Computed values

| crystal | space group | case | experimental value | method | average volume per atom [Å3/atom] |
|---|---|---|---|---|---|
| Cs3LaBr6 | Fm-3m | - | - | r2SCAN | 50.3 |
| InGaN2 | Pmn21 | +1% (001) biaxial strain | - | GFN1-xTB (tight binding) | 15.1 |
| CsAgF3 | I4/mcm | +0.8% biaxial strain in the (001) plane | unstrained CsAgF3 (I4/mcm): volume 17.94 Å³/atom (diffraction) | WC | 17.4 |
| SiSn | Pmma | - | - | r2SCAN | 27.0 |